LiVSi2N4 in P63/mmc by r2SCAN+rVV10 → volume 9 Å³ per atom
PbV2O7 in P-31c by r2SCAN+U → volume 18 Å³ per atom
GaFeCo2 in Fm-3m by r²SCAN → volume 11 Å³ per atom [measured: volume = 11.80 Å³/atom (diffraction)]
MgNb2O6 in P-31m by r²SCAN → volume 12 Å³ per atom [measured: MgNb2O6 (Pbcn): volume = 11.31 Å³/atom (diffraction)]